First-principles data

Within r²SCAN+SOC, a neutral hafnium antisite on the vanadium site (Hf_V) in VTa2HfC3 [R3m] (28-atom supercell) is found to have an electronic density of states near the Fermi level (within about 0.4 eV) of 0.495 states/eV per atom.
An iron-on-platinum substitution (Fe_Pt) in PtCs2H4 [P4_2/mnm] (sublattice concentration 1/4) was studied in PBEsol, where its net spin magnetization integrated over the cell equals 2 μB and its largest single-site spin moment (m_max) equals 1.981 μB.
PbBiRu [Fdd2] was studied in r2SCAN, where its volume per atom equals 24.4 Å^3/atom.
Within PBEsol, AlAg6 [I4/mmm] is found to have a bulk modulus B of 117 GPa.
HfSiO4 [I4_1/amd] was studied in MS2, where its volume per atom equals 10.7 Å^3/atom. When HfSiO4 (I41/amd) is measured, the volume is 10.73 Å³/atom (diffraction).
Within AM05, a neutral missing copper atom (v_Cu) in CuNiY2C [P4/mmm] (supercell size: 30 atoms, reference: pure elements) (remark: doubtful: it includes the strain energy of another functional's geometry) is found to have a defect formation enthalpy ΔHf of 0.49 eV.
A niobium-on-chromium substitution (Nb_Cr) in A15 Cr3Si (sublattice concentration 1/24) was studied in r²SCAN+rVV10, where its energy of substitution equals 0.37 eV.
Within HSE06, a rhodium-on-silicon substitution (Rh_Si) in zircon (ZrSiO4) (sublattice concentration 1/6) is found to have an energy of substitution of 9.49 eV.